Simulation summary

Crystal  Space group  System  Functional  Remark  Result  experimental value
hexagonal BaTiO3  P63/mmc  +1% uniaxial strain along [0001]  DFT (PBE)  -  volume per atom 13.5 Å3/atom  unstrained BaTiO3 (P63/mmc): volume = 13.21 Å³/atom (296 K, diffraction)
TiTaAlC  P-6m2  -  DFT (PBEsol)  -  ρ_calc 8.032 g/cm^3; average nearest-neighbor distance 2.301 angstrom; lattice parameter along the a axis 3.046 angstrom; c-axis lattice parameter 13.78 angstrom; avg. NN distance at the Ta site (3 neighbors) 2.172 angstrom  -
PdSi  Pnma  on the lattice of PdGe  r2SCAN meta-GGA  -  average nearest-neighbor distance 2.477 angstrom; avg. NN distance at the Si site (8 neighbors) 2.660 angstrom  -
Mg₂ZnCl₆  C2/m  -  PBEsol+D3(BJ)  doubtful: it includes the strain energy of another functional's geometry  ΔE_f -1.75 eV/atom  -